## monoclinic CuO
r2SCAN+U results
unit cell dimension a: 4.477 Å
lattice parameter b: 3.672 Å
lattice parameter c: 5.174 Å
β: 93.75 deg
lab value: a = 4.684, b = 3.423, c = 5.129 Å (monoclinic tenorite, 300 K, X-ray diffraction, on the paper's own axes)

## InSb2S4Cl (C2/m)
PBE results
unit cell dimension a: 20.562 Å
lattice parameter b: 3.895 Å
lattice parameter c: 12.007 Å
β: 120.05 deg
lab value: a = 19.877, b = 3.852, c = 11.484 Å (293 K, X-ray diffraction, on the paper's own axes)

## La4InSbS9 (P4_12_12)
HSE06 results
unit cell dimension a: 10.355 Å
lattice parameter c: 28.294 Å
lab value: a = 10.273, c = 28.312 Å (293 K, diffraction)

## CuAl2-type FeGe2
PBE results
unit cell dimension a: 5.917 Å
lattice parameter c: 4.940 Å
lab value: a = 5.908, c = 4.957 Å (C16)

## Na3Sn2ClF6 (R-3c)
BLYP results
unit cell dimension a: 5.888 Å
lattice parameter c: 46.869 Å
lab value: a = 5.741, c = 43.503 Å (296 K, X-ray diffraction)

## BaEu2ZnO5 (Pnma)
revPBE results
unit cell dimension a: 12.710 Å
lattice parameter b: 5.864 Å
lattice parameter c: 7.357 Å
lab value: a = 7.179, b = 12.536, c = 5.791 Å (orthorhombic green phase (BaY2CuO5 type), (Pbnm setting, x-ray powder Rietveld refinement, on the paper's own axes)

## zircon-type GdVO4
r2SCAN+D4 results
unit cell dimension a: 7.193 Å
lattice parameter c: 6.332 Å
lab value: a = 7.213, c = 6.348 Å

## LiInS2 (Pna21)
revPBE+D3 results
unit cell dimension a: 6.844 Å
lattice parameter b: 7.924 Å
lattice parameter c: 6.445 Å
lab value: a = 6.874, b = 8.033, c = 6.462 Å (orthorhombic wurtzite-type (beta-NaFeO2 type), Pna21 setting, X-ray diffraction, on the paper's own axes)

## Na2Ti6O13 (C2/m)
LAK results
unit cell dimension a: 15.179 Å
lattice parameter b: 3.733 Å
lattice parameter c: 9.274 Å
β: 98.74 deg

## ZnTe (F-43m)
r2SCAN0 results
unit cell dimension a: 6.109 Å
lab value: a = 6.082 Å (zincblende, 298 K)

## CsSnI3 (Pnma)
BEEF-vdW results
remark: it relaxed far from the starting structure
unit cell dimension a: 9.043 Å
lattice parameter b: 12.665 Å
lattice parameter c: 8.751 Å
lab value: a = 10.35, b = 4.763, c = 17.684 Å (300 K, X-ray diffraction, on the paper's own axes)

## stannite Cu2CdSnSe4
LDA results
unit cell dimension a: 5.736 Å
lattice parameter c: 11.287 Å
lab value: a = 5.832 Å (tetragonal)

## CoSn-type RhPb
revPBE+D3 results
unit cell dimension a: 5.668 Å
lattice parameter c: 4.442 Å
lab value: a = 5.678, c = 4.428 Å (diffraction)

## rutile IrO2
r2SCANh results
unit cell dimension a: 4.484 Å
lattice parameter c: 3.152 Å
lab value: a = 4.49, c = 3.14 Å (rutile)

## orthorhombic Fe7C3 (Pnma)
HSE06+D3 results
unit cell dimension a: 4.692 Å
lattice parameter b: 6.905 Å
lattice parameter c: 11.882 Å
lab value: a = 4.537, b = 6.892, c = 11.913 Å (diffraction, on the paper's own axes)

## cubic Laves phase HfMo2
rVV10 results
unit cell dimension a: 7.620 Å
lab value: a = 7.555 Å (η, MgCu2 type)